Simulation summary

GeSSe, neutral vacant S site in a sheet, periodic cell with 36 atoms by HSE03 => total spin moment per cell 0.000 μ_B, largest local spin magnetic moment μ_spin 0.000 μ_B
alpha-AuSe [C2/m] by PBE+D3(BJ) => lattice parameter along the a axis 11.79 angstrom, cell parameter along the b axis 3.794 angstrom, c-axis lattice parameter 8.389 angstrom, calculated density 9.950 g/cc, mean nearest-neighbour distance 2.475 angstrom, β (conventional cell) 100.9 degrees
InGaN2 [R3m], (11-20) surface, 8.5 Å film by DFT-PBE => theoretical E_gap 0.58 eV [measured: In0.5Ga0.5N (alloy, wurtzite, P63mc): band gap 1.75 eV (film, 295 K, optical absorption)]
RbCuTe [P4/nmm] by MACE-MPA-0+D3(BJ) (machine-learned potential) => cell volume per atom 28.2 Å³ per atom
ordered Zr0.5Ti0.5Si2 [Amm2], (010) surface, 9.0 Å thick by DFT-PBEsol => mean nearest-neighbour distance 2.499 angstrom, distance between the top and bottom atomic planes of the slab 7.577 angstrom, shortest interatomic distance d_min 2.370 angstrom
ordered Mg0.75Zn0.25O [P4/mmm], Zn-site Al, 1 of 4 replaced by MACE-MPA-0+D3(BJ) (machine-learned potential) => substitution energy -1.50 eV
Mg2In3GaO8 [R-3m] by DFT-PBEsol (remark: doubtful: it includes the strain energy of another functional's geometry) => formation energy from the elements -2.02 eV atom⁻¹
ordered WGe0.5Si1.5 [Cmmm], (010) surface, 11.9 Å thick by DFT-PBEsol => specific surface energy 2.43 J/m2